Calculated properties

- Al5P4As [I-4]: GFN1-xTB (tight binding) mean atomic volume 21.4 Å³/atom
- pyrite-type tin dioxide [Pa$\bar{3}$, No. 205]: rigid-ion Morse (force field) mean atomic volume 11.1 Å³/atom [measured: SnO2 (P42/mnm): volume = 11.92 Å³/atom (diffraction)]